* BeSnCTe [I212121]: MACE-MPA-0 (machine-learned potential) GH 19.89 GPa, VRH Young's modulus 53.92 GPa, Poisson's ratio νH in the Hill approximation 0.356, longitudinal acoustic velocity (polycrystalline average) 3.919 km/s, polycrystalline transverse sound velocity 1.855 km/s, Debye temperature from elastic constants 232.0 K
* zinc-blende ZnS: DFT-LDA GH 37.33 GPa, VRH Young's modulus 97.98 GPa, stiffness matrix element C11 117.6 GPa, stiffness matrix element C12 71.74 GPa, stiffness matrix element C44 51.73 GPa [measured: shear modulus = 32.3 GPa (sphalerite, isotropic polycrystal average), Young's modulus = 87.6 GPa, C11 = 104.6 GPa (zincblende, 300 K), C12 = 65.3 GPa (single crystal, 300 K), C44 = 44.83 GPa (cubic, single crystal, 300 K, ultrasonic)]
* Ge3Si [P-4m2]: DFT-LDA GH 58.74 GPa, VRH Young's modulus 141.4 GPa, stiffness matrix element C11 165.6 GPa, stiffness matrix element C12 23.28 GPa, stiffness matrix element C13 49.94 GPa
* zinc-blende MgSe [F-43m]: DFT-LDA GH 15.57 GPa, VRH Young's modulus 42.40 GPa, stiffness matrix element C11 62.54 GPa, stiffness matrix element C12 45.43 GPa, stiffness matrix element C44 23.22 GPa